crystal  space group  case  functional  remark  result  measured
V3Se4  C2/m  -1% biaxial strain in the (001) plane  DFT-PBEsol  -  lattice parameter along the a axis 12.94 Å; lattice parameter b 3.308 Å; unit-cell edge length c 6.112 Å; volumetric mass density 6.582 g/cm^3; average distance from each atom to its closest neighbor 2.453 Å; minimum first-shell coordination distance d_min of V 2.412 Å  V3Se4 (C2/m): a = 13.247, b = 3.463, c = 6.204 Å (single crystal, single-crystal structure refinement, on the paper's own axes)
beta-Si3N4  P63/m  +2.4% uniaxial strain along [11-20]  GFN1-xTB (tight binding)  -  strain energy Es 4.740 meV atom⁻¹; longitudinal stress in uniaxial tension (+) or compression (−) 5.657 GPa  -
Hf3Si3N8  R3  -  mBJ  -  harmonic mean of the directional hole effective masses 2.041 mₑ  -
In8CuAu  C222, #21  biaxial ε∥ = -3%, (001) plane  DFT-PBEsol  doubtful  near-Fermi-level density of states (DOS, window half-width ≈ 0.2 eV) 0.388 states/eV per atom; strain energy Es 14.47 meV atom⁻¹  -
Fe3Si  Pm-3m  on the lattice of Fe3Ge  PET-OMat-S (machine-learned potential)  -  lowest Γ-point phonon frequency excluding acoustic modes (imaginary reported as negative) 195.4 1/cm  -
TlO4Cl  F-43m, #216  biaxial ε∥ = +3%, (001) plane  DFT (LDA)  doubtful  harmonic mean of the directional hole effective masses 2.148 mₑ  -
AlInNSb  P3m1, #156  ε_[0001] = +1%, uniaxial  PET-OMat-S (machine-learned potential)  -  lowest Γ-point phonon frequency excluding acoustic modes (imaginary reported as negative) 57.78 1/cm  -
AlIn6PAs6  Cm, #8  biaxial ε∥ = -1%, (010) plane  SevenNet-0+D3(BJ) (machine-learned potential)  -  V/N 27 Å³/atom  -
orthorhombic PtSi  Pnma  +1% uniaxial strain along [001]  revPBE  -  near-Fermi-level density of states (DOS, window half-width ≈ 0.2 eV) 0.259 states/eV per atom; strain energy Es 0.940 meV atom⁻¹; longitudinal stress in uniaxial tension (+) or compression (−) 1.738 GPa  -
NiCo2Pd  Pmm2, #25  -  vdW-DF-C09  -  V/N 12 Å³/atom  -
NbZrPbBaO6  P4mm, #99  at 5 gigapascals  revTPSS  -  near-Fermi-level density of states (DOS, window half-width ≈ 0.2 eV) 0.257 states/eV per atom  -
PbBa2O4  I4/mmm, #139  using the Ba2HfO4 cell parameters  TASK  -  calculated Eg (direct) 2.769 eV  -
AuAg9In2  Cmmm  +0.8% uniaxial strain along [100]  DFT-PBEsol  doubtful  strain energy Es 0.388 meV atom⁻¹  -
GeSi3C3Sn  Cm, #8  -  DFT-PBEsol  -  lattice parameter along the a axis 6.787 Å; lattice parameter b 6.881 Å; unit-cell edge length c 5.757 Å; volumetric mass density 4.677 g/cm^3; average distance from each atom to its closest neighbor 1.999 Å; lattice parameter β (conventional cell) 124.6 degrees  -
ScCuO2  Fm-3m, #225  at 8 gigapascals  r2SCAN+D3(BJ)  -  V/N 9 Å³/atom  ScCuO2 (P63/mmc) at ambient pressure: volume 12.78 Å³/atom (200 K, diffraction)
CrBa3As3  Cmce, #64  -  DFT-PBE  -  lattice parameter along the a axis 20.02 Å; lattice parameter b 6.937 Å; unit-cell edge length c 13.29 Å  -